First-principles data

rhombohedral Cu2RhBa in R3m, Cs atom occupying a Ba lattice site, 1 in 8
functional: PBEsol
density of states within about 0.4 eV of the Fermi level: 0.559 states/eV per atom

SnPdSe3, Bi atom occupying a Se lattice site (next to 3 Pd) in a sheet, 1 in 12
functional: LDA
remark: doubtful
work function: 5.53 eV

high-pressure hexagonal lithium carbonate
functional: rev-vdW-DF2
computed widest gap near the Fermi level: 3.805 eV
computed gap between filled and empty levels: 3.805 eV
measured: Li2CO3 (C2/c): optical gap = 7.5 eV (roughly, between 7.1 and 7.6 eV by the onset's assumed shape, at 295 K, by reflection electron energy loss spectroscopy)

NiPS in P21/c, (001) surface, 10.9 Å film
functional: PBEsol
work function: 5.10 eV

Ga3BN3P in P3m1
functional: CAM-B3LYP
computed widest gap near the Fermi level: 4.535 eV
computed gap between filled and empty levels: 4.535 eV

cubic MoMgBa2O6 in Fm-3m, Ca atom occupying a Mg lattice site, 1 in 4
functional: HSE06
computed widest gap near the Fermi level: 3.425 eV
computed gap between filled and empty levels: 3.425 eV
measured: undoped MoMgBa2O6 (Fm-3m): band gap = 2.7 eV (powder, diffuse reflectance)

CaMgPt2Al in I-4m2, (100) surface, 12.3 Å film
functional: LDA
remark: doubtful: it includes the strain energy of another functional's geometry
surface energy: 1.23 J/m²

tetragonal Mo2W2TaSi10 in I4/mmm, Sn atom occupying a Si lattice site (next to 5 Si, 1 Ta and 4 W), 2.5% Sn
functional: r2SCAN
density of states within about 0.4 eV of the Fermi level: 0.164 states/eV per atom

orthorhombic AgCNS, W atom occupying an Ag lattice site, 25% W
functional: PBEsol
mean distance from the doped site to its nearest neighbour: 1.882 Å
change in volume per atom: -17.56 %

tetragonal AuPt9Fe2 in P4/mmm, Pd atom occupying a Pt lattice site (site 3 of 4), 1 in 36
functional: r2SCAN
lattice constant a: 3.908 Å
lattice constant c: 11.82 Å
mean distance from the doped site to its 12 nearest neighbours: 2.739 Å
change in volume per atom: -0.058 %

triclinic AlGa5PSb5 in P1
functional: HISS
computed widest gap near the Fermi level: 0.521 eV
computed gap between filled and empty levels: 0.521 eV

hexagonal Sc3GeN2 in P63/mmc, C atom occupying a N lattice site, 1 in 12
functional: r2SCAN
substitution energy: 2.56 eV

orthorhombic Ge7C in Imm2, neutral Cu at an interstitial site, 32-atom cell, C-rich
functional: HSE06
remark: doubtful: it includes the strain energy of another functional's geometry
formation energy: 0.93 eV

orthorhombic Ru5Si3 in Pbam, Ge atom occupying a Si lattice site (8-fold site), 1 in 12
functional: rev-vdW-DF2
density of states within about 0.4 eV of the Fermi level: 0.802 states/eV per atom

trigonal AlSiO3 in P-31m
functional: r2SCAN
remark: doubtful
electron effective mass: 2.43 electron masses

trigonal Ga5In3Sb8 in P3m1, Pb atom occupying a Ga lattice site (site 1 of 5), 1 in 15
functional: LDA
computed gap between filled and empty levels: 0.000 eV